Crystal & Space group & Case & Functional & Remark & Volume per atom [Å^3/atom] & expt. \\
\hline
ordered Ga₀.₆Al₀.₄P₀.₈Sb₀.₂ & R3m, no. 160 & -1.5% equibiaxial strain in (11-20) & GFN1-xTB (tight binding) & - & 22.7 & - \\
Ti4CoNi3 & Cm & Cm order with 50% unlike pairs & r²SCAN+rVV10 & - & 13.2 & - \\
C₂H₅Cl & P2₁/c, no. 14 & at p = 1 GPa & r²SCAN+D4 & - & 9.4 & C2H5Cl (P21/c) at ambient pressure: volume 10.85 Å³/atom (100 K, diffraction) \\
WGaI₆ & F-43m, no. 216 & - & SOGGA & - & 38.2 & - \\
Lu₂Rh₅B₄ & Fmmm, no. 69 & - & SOGGA11 & - & 13.5 & - \\
NbRhCoCu & F-43m & - & PBEsol & - & 13.1 & - \\
Cu₈Ti₃ & C2/m, no. 12 & - & EAM (force field) & - & 13.6 & - \\
C₃H₅NS₂ & P-1, no. 2 & - & r²SCAN+D3(BJ) & - & 10.9 & volume 11.34 Å³/atom (120 K, diffraction) \\
W₂NbS₆ & P-6m2, no. 187 & - & r²SCAN+D3(BJ) & - & 19.0 & - \\
SrPbHf2O6 & Imm2 & - & PBEsol & - & 13.6 & - \\
NbW3Mo & Fmm2 & +3% uniaxial strain along [010] & MACE-MPA-0 (machine-learned potential) & - & 16.5 & - \\
MnIr₂In₄ & R-3m, no. 166 & - & HSE12s & not the ground state & 19.0 & - \\
CaPt6B2 & P6/mmm & at 1.5 GPa & PET-OMAD-S (machine-learned potential) & - & 16.0 & - \\
Cs₂HAuCl₆ & I4/mmm, no. 139 & - & PET-OMat-S (machine-learned potential) & - & 31.4 & - \\
Au₆ZnGa & Cmmm, no. 65 & - & r2SCAN & - & 16.8 & - \\
SnHgSe2 & Cm & - & r²SCAN-L & - & 30.4 & - \\